compound & symmetry & system & observed & theory & remark & calculated band gap [eV] \\
\hline
Al$_{2}$GaN$_{3}$ & I4/mmm & at 5 GPa & Al2GaN3 (alloy, P63mc): band gap = 4.87 eV (film, optical transmittance and reflectance) & r²SCANh & - & 4.25 \\
Zn$_{2}$SiO$_{4}$ phase II & - & at 9 GPa & Zn2SiO4 (willemite, R-3) at ambient pressure: band gap = 5.4 eV & PBEsol+D3(BJ) & - & 3.03 \\
GaZn$_{3}$Ca & I4mm & - & - & HISS+SOC & - & 0.00 \\
GaCdSbSe & R3m & - & - & HSE06 hybrid DFT & - & 0.90 \\
ordered Ga$_{0.5}$Al$_{0.5}$As$_{0.5}$Sb$_{0.5}$ & Pmm2 & (001) in-plane biaxial strain of -1.5% & - & HSE06 hybrid DFT & - & 0.81 \\
Sr$_{2}$LiNS & P4/mmm & at the lattice parameters of LiCa$_{2}$NS & - & DFT (PBEsol) & - & 0.00 \\
BaGaSb & P3m1 & - & - & MS2 & doubtful: the gap is so narrow that the bands may be crossed or inverted & 0.05 \\
Rb$_{2}$AsOF$_{5}$ & I4mm & biaxially strained by +1% in the (110) plane, cell otherwise fixed & - & SCAN & - & 4.07 \\
BaSrScSbO6 & F-43m & - & - & HSE06 hybrid DFT & - & 5.58 \\
BaCaF2 & R-3m & +1.6% uniaxial strain along [11-20], other dimensions held & - & DFT (PBEsol) & - & 0.00 \\
CdNi$_{6}$Ta & P4/mmm & - & - & rev-vdW-DF2 & - & 0.00 \\
GaN & P4$_{2}$/mnm & - & GaN (wurtzite, P63mc): band gap = 3.4 eV (at Γ) & HSE06 hybrid DFT & - & 3.19 \\
ordered Sc$_{0.75}$Al$_{0.25}$N & I4/mmm & (001) in-plane biaxial strain of -0.5% & - & HSE06 hybrid DFT & - & 1.40 \\
HfTa2Ti3N6 & P-6m2 & - & - & HISS & - & 0.00 \\
Co3N & P6322 & +1.5% uniaxial strain along [0001] & - & HSE06 hybrid DFT & doubtful: the cell isn't fully relaxed & 0.00 \\
rock-salt InN & - & - & InN (phase not stated): band gap = 0.7 eV (approximate, revised value) & SCAN & - & 0.29 \\
Mg4Zn4S7Se & P3m1 & - & - & HSE06 hybrid DFT & - & 3.16 \\
AlIn$_{4}$AgSe$_{8}$ & P$\bar{4}$2m & - & - & CAM-B3LYP & - & 3.90 \\
Al5P4As & I-4 & - & - & RS-DDH & - & 2.21 \\
ordered In$_{0.5}$Al$_{0.5}$As$_{0.5}$Sb$_{0.5}$ & Pmm2 & - & - & r²SCAN0 & - & 1.65 \\
beta-Y$_{2}$Si$_{2}$O$_{7}$ & C2/m & - & - & mTASK & - & 7.64 \\
orthorhombic tridymite (SiO$_{2}$) & C222$_{1}$ & - & SiO2 (amorphous, fused silica): band gap = 9.0 eV (298 K) & r2SCAN meta-GGA & - & 6.33 \\
Ag$_{2}$RbFrTe$_{2}$ & P$\bar{3}$m1 & - & - & HISS & - & 1.54 \\
ordered In$_{3}$SbSe$_{0.5}$S$_{1.5}$ & Amm2 & - & - & r2SCAN meta-GGA & - & 0.00 \\